crystal; space group; system; functional; remark; result; experiment
(110) H6 K1 Rh1 Sr1 surface; F4̄3m; film 10.8 angstroms in thickness; LDA; -; computed Eg 2.75 eV; -
Co2 Lu3 Mg3 Y1; Pm; -; PET-OMat-S (machine-learned potential); -; "transverse sound velocity vt of the polycrystalline aggregate 1.952 km s⁻¹; Debye temperature from elastic constants 227.5 K"; -
Bi2 Ge3 O9; P6₃/m; Si replacing Ge, substitution level 1/6; r2SCAN; -; substitution energy E_sub -3.68 eV; -
MgSO4; I41/amd; (110) surface, 9.3 Å film; HSE06; -; ionization potential (IP) 9.24 eV; -
Al1 C3 Hf2 Ta1; R3m; -; r2SCAN+SOC; -; density of electronic states g(E) within roughly 0.4 eV on either side of the Fermi level 0.308 states/eV per atom; -
IrCu; C2/m; (100) surface, 10.7 Å film; r2SCAN+SOC; doubtful: it includes the strain energy of another functional's geometry; specific surface energy 1.92 J/m2; -
Al5 Ir1 Ni2 Rh2; R3m; -; LDA; doubtful: it includes the strain energy of another functional's geometry; enthalpy of formation -0.89 eV per atom; -
Cl6 Rb1 V1; C2/m; -; TM; -; electron band mass 2.20 m_0; -
Al8 Cu1 Ti2 W1; Amm2; Ga replacing Al (next to 8 Al, 1 Cu, 2 Ti and 1 W), substitution level 1/24; SOGGA11; doubtful: it includes the strain energy of another functional's geometry; substitution energy E_sub 0.15 eV; -
Ca1 Sn2; R3̄m; -; PBEsol; -; enthalpy of formation -0.51 eV per atom; -
Ir2 Sn3 Ti3; P6̄2m; Zr replacing Ti, substitution level 1/9; SCAN+rVV10; doubtful: it includes the strain energy of another functional's geometry; substitution energy E_sub -0.09 eV; -
LiLa2FeO6; R-3; Au substituting for Li, 1 in 4; BLYP; not the ground state; computed energy separation between the highest filled and lowest empty states 0.000 eV; -
strontium pyrotantalate (Sr₂Ta₂O₇); Cmcm; Br replacing O (site 4 of 5), substitution level 1/28; MS1; doubtful: it includes the strain energy of another functional's geometry; substitution energy E_sub 4.21 eV; -
(001) Ca4 Sr3 surface; I4/mmm; film 15.1 angstroms in thickness; r2SCAN; -; computed Eg 0.00 eV; -
(110) Pd3 Pt5 surface; P4/mmm; film 9.8 angstroms in thickness; HSE06; -; density of electronic states g(E) within roughly 0.2 eV on either side of the Fermi level 0.983 states/eV per atom; -
Hf1 Po1; Fm3̄m; -; HSE06; -; "density of electronic states g(E) within roughly 0.2 eV on either side of the Fermi level 0.911 states/eV per atom; average vF 6.131 10⁵ m/s"; -
marrite (AgPbAsS₃); -; (001)-oriented surface, film 10.8 angstroms in thickness; HSE12; -; EA 3.41 eV; -
(001) Cu1 In2 La1 surface; Cmcm; film 10.9 angstroms in thickness; HSE06; doubtful: it includes the strain energy of another functional's geometry; specific surface energy 1.05 J/m2; -
Ca2Zn6Si3; P31m; -; PBEsol; -; density of electronic states g(E) within roughly 0.4 eV on either side of the Fermi level 0.239 states/eV per atom; -
Au8CuSn2; Immm; neutral Au vacancy (10-fold site), 33-atom cell; rev-vdW-DF2; -; density of electronic states g(E) within roughly 0.4 eV on either side of the Fermi level 0.332 states/eV per atom; -
BaScO3; Pm-3m; Bi substituting for Sc, 1 in 8; TM; doubtful: it includes the strain energy of another functional's geometry; substitution energy E_sub 3.43 eV; -
Cd2SSe; I-42d; (110) surface, 6.3 Å film; PBEsol; -; EA 4.13 eV; -
(112̄0) Cs4 Hg1 P2 surface; R3̄m; film 15.3 angstroms in thickness; vdW-DF3-opt2; doubtful: it includes the strain energy of another functional's geometry; specific surface energy 0.29 J/m2; -
Mg1 S2 Zn1; I4̄2d; -; HSE06; -; atomic volume 21.3 Å^3/atom; -
B2 K2 O6 Zr1; R3̄m; Cs replacing K, substitution level 1/8; r2SCAN+D3(BJ)-ATM; -; "computed maximum gap around the Fermi energy 4.145 eV; computed energy separation between the highest filled and lowest empty states 4.145 eV"; -
Cu1 Pb1 Y1; -; (101̄0) slab, thickness ~8 Å, Ni replacing the outermost Cu atoms; PBEsol; -; density of electronic states g(E) within roughly 0.2 eV on either side of the Fermi level 0.767 states/eV per atom; -
Zn2GaPN4; Pmn21; -; PBEsol; -; atomic volume 10.6 Å^3/atom; -
L12 TiPt₃; Pm3̄m; -; HSE06; -; density of electronic states g(E) within roughly 0.4 eV on either side of the Fermi level 0.330 states/eV per atom; -
(001) Ge3 Si3 Ta2 W1 surface; C2; film 6.6 angstroms in thickness; r2SCAN; -; electron work function 4.16 eV; -
(101̄0) Sc1 Zn6 Zr2 surface; P6/mmm; film 19.2 angstroms in thickness; LDA; -; electron work function 4.58 eV; -
rhombohedral germanium(II) telluride; -; Cr replacing Ge, with 6.25% chromium; r2SCAN; -; "unit cell dimension a 4.180 Å; lattice parameter c 10.89 Å; mean dopant-site bond length (CN = 6) 2.945 Å; relative variation of the volume per atom -1.827 %"; -
powellite (calcium molybdenum oxide); -; Ta replacing Ca, substitution level 1/4; MS0; -; "computed maximum gap around the Fermi energy 1.928 eV; computed energy separation between the highest filled and lowest empty states 0.000 eV"; undoped CaMoO4 (I41/a): band gap 3.87 eV (powder, optical band gap)